Simulation summary

Task: estimate the SCAN result for rhombohedral KNbO₃ (R3m) (+1.5% strain along [1-100], no Poisson relaxation).
Answer: computed band gap 2.74 eV

Q: What does B3PW91 give for Y₂Ga₂AlBAs₆ (C2)?
A: The computed band gap is 1.70 eV.

Task: estimate the DFT-HSE06 result for Lu2GeMoO8 (I-4).
Answer: computed band gap 4.01 eV

Q: What does DFT-HSE06 give for Ag₃SeF₂ (Immm)?
A: The computed band gap is 0.00 eV.

As measured, Mo2N (phase not stated) has a band gap of 0 eV (a metal, no gap).
Q: What does DFT (LDA) give for Mo2N (P63/mmc)?
A: The computed band gap is 0.00 eV.

Q: What does DFT-HSE06 give for Ba2SrLa3Ca6 (I4mm) (+1.5% biaxial strain in the (110) plane)?
A: The computed band gap is 0.00 eV.

Q: What does r²SCAN+D3(BJ)-ATM give for ordered In₀.₅Ga₀.₅P₀.₂₅As₀.₇₅ (P3m1) (at a pressure of 6 GPa)?
A: The computed band gap is 0.55 eV.

Task: estimate the GW (G₀W₀@HSE06) result for B₅N₃PAs (Imm2) (at a pressure of 2 GPa).
Answer: computed band gap 1.58 eV

As measured, unstrained LuVO4 (I41/amd) has a band gap of 3.8 eV (single crystal).
Q: What does DD-RSH-CAM+SOC give for zircon LuVO₄ (-1% strain applied along the [110] axis)?
A: The computed band gap is 6.07 eV.

Q: What does DFT-HSE06 give for CaPtAl (P-62m)?
A: The computed band gap is 0.00 eV.

Task: estimate the B1WC result for ordered Mo₀.₅W₀.₅N₂ (Pmm2).
Answer: computed band gap 1.77 eV

Q: What does DFT-HSE06 give for InAl₅P₆ (C222)?
A: The computed band gap is 2.30 eV.

Experimentally, K2PdBr4 (P4/mmm) has an optical gap of 1.82 eV (single crystal, 8 K, optical absorption).
Task: estimate the DFT-HSE06 result for K₂PdBr₄ (I4/mmm).
Answer: computed band gap 2.78 eV

Q: What does HSEsol give for ZrTiV2N4 (Pmmm)?
A: The computed band gap is 0.00 eV.

Q: What does DFT-HSE06 give for InGeTe₂ (R-3m) (+1% strain applied along the [1-100] axis)?
A: The computed band gap is 0.00 eV.

Q: What does DFT-r2SCAN give for AlSb₃Nb₄O₁₆ (P1)?
A: The computed band gap is 2.35 eV.

Task: estimate the DFT-HSE06 result for AlBP₂ (Pmn2₁).
Answer: computed band gap 1.27 eV

Q: What does DFT-HSE06 give for Sr₅Sb₂OTe (P4/mmm) (lattice fixed to that of Ba₅Sb₂OTe)?
A: The computed band gap is 1.62 eV.

Q: What does PBEsol+DMFT give for RhCu₂Ga (P4/mmm) (+2% strain applied along the [110] axis)?
A: The computed band gap is 0.00 eV.

In experiments on unstrained OsB2 (orthorhombic, Pmmn), the band gap is 0 eV (metallic, no gap).
Task: estimate the DFT-HSE06 result for orthorhombic OsB2 (Pmmn) (-2% biaxial strain in the (001) plane).
Answer: computed band gap 0.00 eV

Q: What does DFT-r2SCAN give for Ba₂AuO₂Cl (R-3m)?
A: The computed band gap is 2.59 eV.

Q: What does DFT-r2SCAN give for FeGa₂Si (P6₃/mmc) (-3.6% biaxial strain in (0001), no Poisson relaxation)?
A: The computed band gap is 0.00 eV.

Q: What does DFT-r2SCAN give for ordered Zr₀.₂₅Ti₀.₇₅C (I4/mmm)?
A: The computed band gap is 0.00 eV.

Task: estimate the DFT-HSE06 result for BePbCd₂S₄ (I-42m).
Answer: computed band gap 1.72 eV

Q: What does DFT-HSE06 give for TiVW₂N₄ (Pmm2)?
A: The computed band gap is 0.00 eV.

Q: What does M06-HF give for Sr₂BiSbO₆ (C2/m)?
A: The computed band gap is 9.73 eV.

Q: What does DFT (LDA) give for LiAlI4 (I-4)?
A: The computed band gap is 3.42 eV.

Q: What does vdW-DF-cx give for La₂Rh₃Ge (R-3m)?
A: The computed band gap is 0.00 eV.

Task: estimate the DFT (LDA) result for CrWN2 (Pmm2).
Answer: computed band gap 0.00 eV

Task: estimate the SG4 result for Ti₅Te (Cmmm) (at a pressure of 8 GPa).
Answer: computed band gap 0.00 eV

Task: estimate the HISS result for ordered LuZnAl₂Si₀.₅Ge₀.₅ (Amm2).
Answer: computed band gap 0.00 eV

Task: estimate the WC result for In₄Al₂As₃P₃ (P3m1).
Answer: computed band gap 0.49 eV